formula  symmetry  system  method  remark  result  measured
orthorhombic ordered Ta0.5Nb0.5N  Imm2, no. 44  +3% (001) biaxial strain  GGA-PBEsol  -  mean atomic volume 11.1 Å³/atom  -
Ba2AlTaO6  Fm-3m  started as C2/m  r2SCAN+D3(BJ)  -  GH 109.4 GPa; VRH Young's modulus 273.4 GPa; C11 280.1 GPa; C12 133.2 GPa; C44 142.9 GPa  -
zinc-blende cadmium selenide  -  -  r²SCAN  -  mean atomic volume 28.7 Å³/atom  CdSe (P63mc): volume 28.05 Å³/atom (diffraction)
trigonal CaCd2AsBi  P3m1, no. 156  -  PET-OMAD-S (machine-learned potential)  -  C44 13.69 GPa  -
rhombohedral Zr6CN3  R3, no. 146  -1.5% (0001) biaxial strain  PET-MAD-S 1.6 (machine-learned potential)  -  mean atomic volume 14.4 Å³/atom  -
cubic ordered InP0.5As0.5  F-43m, no. 216  -  GGA-PBEsol  -  configurational energy (R3m ordering taken as zero) -0.009 meV per atom  -
VOCl  Pmmn  +1.5% biaxial strain in the (001) plane  r2SCAN+D3(BJ)  without LO-TO splitting  maximum zone-center phonon frequency (no LO-TO splitting) 550 cm^-1  -
Ta5C3  P63/mcm  -  r²SCAN  -  mean atomic volume 12.5 Å³/atom  -
tetragonal ordered Mg0.5Cd0.5S  I-42d, no. 122  -  LDA  -  B0 68 GPa  -
spinel hafnium(IV) nitride  -  -  HSE06@PBE  -  calculated band gap Eg 2.00 eV  Hf3N4 (cubic Th3P4 type, I-43d): band gap 1.8 eV (nearly direct; spectroscopy combined with theory, soft X-ray spectroscopy)
MnCl2  -  sheet  GGA-PBE  -  electron effective mass 1.46 m_e  -
rhombohedral In3VO6  R3, no. 146  -  PBE+U  -  net spin moment 0.20 μ_B/atom  -
KMgP  P4/nmm  -  GGA-PBEsol  without LO-TO splitting  maximum zone-center phonon frequency (no LO-TO splitting) 341 cm^-1  -
monoclinic Ta3HfSi2Ge2  Pm, no. 6  external pressure of 3 GPa  MACE-MPA-0 (machine-learned potential)  -  mean atomic volume 16.0 Å³/atom  -
In2TaNbP4I4  -  sheet, on the lattice of In2TaNbP4Br4  GGA-PBE  -  ⟨dNN⟩ 2.606 Å; thickness between the outermost atoms 3.401 Å; mean first-shell distance at the I site 3.033 Å  -
orthorhombic ZrHfSr2O6  Pmm2, no. 25  -  MACE-MPA-0 (machine-learned potential)  -  mean atomic volume 14.6 Å³/atom  -
WSSe  Cm  -  PBE+D3(BJ)  -  mean atomic volume 18.7 Å³/atom  -
orthorhombic MoHfP2  Imm2, no. 44  [001] axis strained uniaxially by -1.6%  SevenNet-0 (machine-learned potential)  doubtful: it relaxed to a cell whose proportions differ from the given one's by over 8%  strain energy Es 1.658 meV per atom; applied uniaxial stress (σ > 0 for tension) -2.029 GPa  -
orthorhombic Ti2ZrHfSe8  Pmm2, no. 25  -  PBE+D3(BJ)  -  mean atomic volume 24.0 Å³/atom  -
BiSbAs2O8  Pm  +2% uniaxial strain along [001]  rVV10  -  distance from oxygen to the furthest atom in its first coordination sphere 1.753 Å; average transverse strain -0.444 %  -
hexagonal MoNbS4  P-6m2, no. 187  +2% (0001) biaxial strain  PBE+D3(BJ)  -  mean atomic volume 18.6 Å³/atom  -
Y4AlGaN6  Cm  -  SevenNet-l3i5 (machine-learned potential)  -  mean atomic volume 15.6 Å³/atom  -
antifluorite sodium telluride  -  uniaxial strain ∥ [111]: +2.4%, transverse dimensions constant  MACE-MPA-0+D3(BJ) (machine-learned potential)  -  strain energy Es 2.146 meV per atom; applied uniaxial stress (σ > 0 for tension) 0.925 GPa  -
CuAu-ordered GaP0.5As0.5  P-4m2, no. 115  -  GGA-PBE  -  mean atomic volume 22.2 Å³/atom  -